Mg3CdN2I2 (Cmm2), +2.4% uniaxial strain along [010], other dimensions held
functional: PBE+D3
theoretical band gap: 0.82 eV

β-SiC, +0.5% biaxial strain parallel to (111)
functional: PBEsol
theoretical band gap: 1.20 eV
experiment: unstrained SiC (3C, zincblende, F-43m): band gap = 2.4 eV (298 K)

Zn3WS6 (Fm-3m)
functional: HSEsol
theoretical band gap: 0.00 eV

InAlPAs (P3m1), -2.4% biaxial strain in the (0001) plane
functional: WC
theoretical band gap: 0.46 eV

cubic ZnSe, -3% biaxial strain parallel to (001)
functional: GW (G0W0 from PBEsol)
theoretical band gap: 2.07 eV
experiment: unstrained ZnSe (cubic, F-43m): band gap = 2.67 eV (300 K)

NiPS3 (C2/m), +1% biaxial strain parallel to (001)
functional: HSE06
theoretical band gap: 2.84 eV
experiment: unstrained NiPS3 (C2/m): band gap = 1.6 eV

hexagonal diamond (C), -2% biaxial strain parallel to (0001)
functional: GW (G0W0 from PBE)
theoretical band gap: 4.21 eV
experiment: unstrained C (phase not stated): band gap = 5.4 eV

B2O3 (R-3c)
functional: LDA
theoretical band gap: 4.34 eV
experiment: B2O3 (phase not stated): band gap = 9.0 eV